Calculated properties

[vdW-DF-cx] tetragonal V5Ge3 (space group I4/mcm, no. 140): lattice constant a = 9.483 angstrom, cell parameter along the c axis = 4.785 angstrom [experiment: a = 9.55, c = 4.83 Å (W5Si3 type)]
[LAK] B2 CsI: compression modulus = 15 GPa [experiment: bulk modulus = 12.6 GPa (295 K, average of room-temperature measurements in Landolt-Börnstein)]
[AM05] ceria (CeO2): mean atomic volume = 13 Å^3/atom [experiment: volume = 13.19 Å³/atom (295 K, diffraction)]
[revPBE] OsGe2 (space group C2/m): lattice constant a = 9.127 angstrom, lattice parameter b = 3.145 angstrom, cell parameter along the c axis = 7.787 angstrom, angle between the a and c axes = 119.18 deg